crystal	symmetry	system	lab value	functional	remark	mean atomic volume [Å³ per atom]
Hg<sub>6</sub>S<sub>3</sub>Te<sub>2</sub>Se	P31m	-	-	DFT-PBE	doubtful	30.7
Li<sub>2</sub>PtCd	F-43m	-	-	PET-OMAD-S (machine-learned potential)	-	15.6
SnSiGeAs4	P2	-	-	DFT-PBE	-	25.0
Sr<sub>2</sub>BN<sub>2</sub>Br	R-3m	(0001) plane strained biaxially by -2%	-	DFT-PBEsol	-	20.7
LuGa<sub>2</sub>AlO<sub>6</sub>	R3	R3 ordering, 23% unlike pairs	-	DFT-PBE	-	10.6
rocksalt InSb	-	-	InSb (F-43m): volume 33.85 Å³/atom (diffraction)	DFT-PBEsol	-	27.5
NbZrCN	R3m	-	-	DFT-PBE	-	11.8
BaFe<sub>2</sub>P<sub>2</sub>I<sub>2</sub>	Immm	ε_[100] = +0.5%, uniaxial	-	DFT-PBEsol	-	25.8
Sn<sub>2</sub>GeSi<sub>7</sub>	R3m	(0001) plane strained biaxially by -1.5%	-	PET-OMAD-S (machine-learned potential)	-	22.4
MnP-type FeP	Pnma	-	volume 11.80 Å³/atom (diffraction)	SevenNet-l3i5 (machine-learned potential)	-	11.3
trigonal K<sub>3</sub>NaCr<sub>2</sub>O<sub>8</sub>	-	-	volume 15.96 Å³/atom (diffraction)	SevenNet-0 (machine-learned potential)	-	16.8
PtWSe<sub>4</sub>	P2/m	-	-	DFT (LDA)	-	20.8